DFT results

Q: What does PET-OMAD-S (machine-learned potential) give for Zr2N (space group P42/mnm)?
A: The volume per atom is 15.7 Å³ per atom.

Task: estimate the PBE result for ordered Zr0.5Ti0.5Pb (space group Pmma) (+3% uniaxial strain along [100]) (remark: doubtful).
Answer: E_strain 4.175 meV atom⁻¹ and tension-positive uniaxial stress 1.902 GPa

Task: estimate the PBEsol result for hexagonal close-packed palladium.
Answer: volume per atom 14.6 Å³ per atom
When Pd (Fm-3m) is measured, the volume is 14.71 Å³/atom (diffraction).

Q: What does rigid-ion Morse (force field) give for ordered Sn0.5Ge0.5O2 (space group Pmn21)?
A: The volume per atom is 10.6 Å³ per atom.